Within PBEsol, tetragonal BaZn2Si2 (space group I4/mmm, tetragonal) is found to have a bulk modulus K of 71 GPa.
Within HSE06@PBE, rhombohedral RbBiS2 (space group R-3m, rhombohedral) is found to have a calculated E_g of 2.0 eV. In the lab, it shows a band gap of 1.36 eV (300 K, thermal gap).
hcp cadmium (space group P63/mmc, hexagonal) (shear strain of +3% between the [0001] and [11-20] directions) was studied in PBEsol, where its density of electronic states g(E) within roughly 0.2 eV on either side of the Fermi level equals 0.242 states/eV per atom, its average Fermi velocity equals 13.02 10⁵ m/s, its orientationally averaged unscreened plasma frequency equals 8.095 eV, its ρ_0λ averaged over transport directions equals 11.23 10⁻¹⁶ Ω m², its E(ε) − E(0) equals 0.711 meV atom⁻¹ and its shear stress component equals 0.358 GPa.
Within PBE, tetragonal TaHfCN (space group P4/mmm, tetragonal) is found to have a density of electronic states g(E) within roughly 0.2 eV on either side of the Fermi level of 0.314 states/eV per atom and an average Fermi velocity of 9.117 10⁵ m/s.
Within PBEsol, alpha-lithium oxide (under 9 GPa pressure) is found to have a lowest optical phonon frequency at Γ (imaginary shown as negative) of 528.6 cm^-1, a mean κ_lat (T = 300 K) of 39.82 W m⁻¹ K⁻¹ and a direction-averaged lattice contribution to the thermal conductivity at room temperature with every element isotopically pure of 42.00 W m⁻¹ K⁻¹.
trigonal cadmium metaarsenate (space group P-31m, trigonal) was studied in LDA, where its electron effective mass m* equals 0.26 m_0.
Within PBEsol, half-Heusler MgNiBi (space group F-43m, cubic) is found to have a lattice constant a of 6.177 Å, a density of 8.228 g/cm^3 and an average nearest-neighbour interatomic distance of 2.675 Å. Experiment gives MgNiBi (F-43m) a = 6.166 Å (cubic fluorite-like).
Within PBE, Na3AgBr4 (space group Pm-3m) is found to have a transverse acoustic velocity v_T in polycrystalline form of 1.671 km s⁻¹ and a Debye temperature (elastic) of 186.2 K.